Simulation summary

1. cesium potassium molybdenum fluoride Cs2KMoF6 (space group Fm-3m): DD-r2SCANH largest on-site spin moment 2.636 μB
2. MnSO4 (space group Cmcm): LDA+U largest on-site spin moment 4.644 μB; vs experimental value: ordered moment 4.8 μB (orthorhombic, for Mn, 4.2 K)
3. CsRbCdNiF6 (space group F-43m), spins ferromagnetic: DFT-PBEsol largest on-site spin moment 1.667 μB
4. Mo2VSe2Te4 (space group P3m1), -1% biaxial strain in the (0001) plane: rev-vdW-DF2 largest on-site spin moment 0.822 μB, E_strain 2.415 meV per atom, direction-averaged in-plane stress σip (positive for tension) -1.529 GPa
5. zirconium manganese oxide ZrMnO4 (space group P21/c): LMBJ largest on-site spin moment 2.527 μB
6. indium iron gallium fluoride InFeGaF6 (space group C2), spins parallel: DFT (r2SCAN) largest on-site spin moment 3.465 μB
7. Ti2Ag2CoCuAl2 (space group P-4m2): DFT-PBEsol (remark: doubtful) largest on-site spin moment 0.387 μB
8. nickel platinum fluoride NiPtF6 (space group P312): hybrid DFT (HSE06) largest on-site spin moment 1.791 μB
9. iron lead tantalum oxide FePb2TaO6 (space group I4/m): DFT-PBEsol (remark: not the ground state) largest on-site spin moment 3.920 μB; vs experimental value: FePb2TaO6 (alloy, R3m): ordered moment 3.08 μB (for Fe, 10 K, neutron powder diffraction)
10. cesium manganese fluoride Cs2MnF4 (space group Fmmm): DFT (LDA) largest on-site spin moment 4.801 μB
11. magnesium vanadium fluoride MgVF6 (space group C2/m), +1% biaxial strain in the (100) plane: hybrid DFT (HSE06) largest on-site spin moment 0.822 μB, E_strain 0.559 meV per atom, direction-averaged in-plane stress σip (positive for tension) 0.673 GPa
12. barium iron tantalum oxide Ba2FeTaO6 (space group P4/mmm), P4/mmm order with 67% unlike pairs: hybrid DFT (HSE06) (remark: not the ground state) largest on-site spin moment 4.242 μB
13. calcium copper fluoride Ca2CuF8 (space group C2/m): GAM largest on-site spin moment 0.495 μB
14. BaFeSeO6 (space group C2), spins up-up-down-down: PBE0 largest on-site spin moment 1.884 μB, ΔE vs. the FM-start solution 6.740 meV per Fe atom
15. MoSnS2Te2 (space group P-3m1), on the lattice of ZrSnS2Te2: hybrid DFT (HSE06) largest on-site spin moment 2.204 μB
16. iron niobium germanide FeNbGe2 (space group Pmmn), spins parallel: WC largest on-site spin moment 2.511 μB